First-principles data

Formula; Symmetry; System; Functional; Remark; ω_max(Γ) [1/cm]; lab value
AgGa2AsSe2; I-4m2; -; DFT (r2SCAN); without LO-TO splitting; 271; -
Si2CSn; Fmm2; -; DFT (r2SCAN); without LO-TO splitting; 685; -
Ca3AlO; Pm-3m; -1% uniaxial strain along [110]; HSE03; "doubtful: the k-mesh, or the interpolation on it, may be too coarse; without LO-TO splitting"; 288; -
ZrV2O4; Imma; on the lattice of TiV2O4; DFT (PBEsol); without LO-TO splitting; 717; -
ZrO2; P42/nmc; +1.5% shear strain between [100] and [001]; DFT (r2SCAN); without LO-TO splitting; 648; unstrained ZrO2 (tetragonal, P42/nmc): highest zone-centre phonon 648 cm⁻¹ (powder, Raman spectroscopy)
InGaB2Sb4; Amm2; -; BEEF-vdW; without LO-TO splitting; 483; -
Lu2In2Se5S; Cm; -; r2SCAN+D3(BJ); without LO-TO splitting; 293; -
ScAlTa2O8; P2/m; -; DFT (r2SCAN); without LO-TO splitting; 844; -
SNF; P-421c; at 2 GPa; r2SCAN+D3(BJ); without LO-TO splitting; 1168; -
LiGe2H3O5; P1; -; DFT (r2SCAN); without LO-TO splitting; 3691; -
Mg3SSe2; Immm; -2% isotropic strain within the (001) plane; DFT (r2SCAN); without LO-TO splitting; 275; -
SnBr2I2; C2/c; external pressure of 3 GPa; SevenNet-0+D3(BJ) (machine-learned potential); without LO-TO splitting; 253; -
SnGe4; R3m; -1.6% axial strain in the [0001] direction; DFT (r2SCAN); without LO-TO splitting; 287; -
RuPd5; P-62m; +3% axial strain in the [11-20] direction; DFT (PBEsol); without LO-TO splitting; 230; -
Mg5STe4; I-4m2; -; PBEsol+D3(BJ); without LO-TO splitting; 337; -
CaTl2Te4; Cccm; -; DFT (PBEsol); without LO-TO splitting; 162; -
Hf2IrPd; Fm-3m; on the lattice of Hf2MnPd; PET-OMat-S (machine-learned potential); without LO-TO splitting; 149; -
Mg2Zn2STe2Se; Pm; -; DFT (r2SCAN); without LO-TO splitting; 321; -
BeHg2ZnTe4; R3m; biaxially strained by +2.4% in the (10-10) plane, cell otherwise fixed; MACE-MPA-0 (machine-learned potential); without LO-TO splitting; 438; -
AlGa3N2P2; P3m1; -; DFT (r2SCAN); "doubtful: differences from other cells or methods may come from unequal k-meshes, smearings or other settings; without LO-TO splitting"; 650; -
Cd7Se2Te5; C2/m; -; MACE-MPA-0 (machine-learned potential); without LO-TO splitting; 117; -
Sn7C; Pmm2; -0.75% uniaxial strain along [001]; DFT (PBEsol); without LO-TO splitting; 494; -
Cu3SbS4; P-43m; -2.4% axial strain in the [111] direction; PET-OMat-S (machine-learned potential); without LO-TO splitting; 295; Cu3SbS4 (I-42m): highest zone-centre phonon 344 cm⁻¹ (film, Raman)
NaCl-type MgSe; -; uniaxial strain ∥ [111]: -3%, transverse dimensions constant; DFT (r2SCAN); without LO-TO splitting; 202; -
Cd3HgTe4; R3m; -; DFT (r2SCAN); without LO-TO splitting; 154; -
ZrGe2C3; Imm2; -; DFT (r2SCAN); without LO-TO splitting; 717; -
YCo2NiB; P4/mmm; lattice parameters set to YRh2NiB values; DFT (r2SCAN); without LO-TO splitting; 590; -
In2Al3P5; I-4m2; external pressure of 2 GPa; PET-MAD-S 1.6 (machine-learned potential); without LO-TO splitting; 463; -
zinc-blende AlAs; F-43m; +1.5% biaxial strain in the (110) plane; DFT (r2SCAN); without LO-TO splitting; 352; unstrained AlAs (zinc blende, F-43m): highest zone-centre phonon 363 cm⁻¹ (Raman)
AuO2F6; P-1; at 3 GPa; HSE06+D3(BJ); without LO-TO splitting; 2017; -
BiBr3; C2/m; -; rVV10; without LO-TO splitting; 158; -
Hg2Zn3S2Te3; R3m; -1% isotropic strain within the (10-10) plane; DFT (PBEsol); without LO-TO splitting; 318; -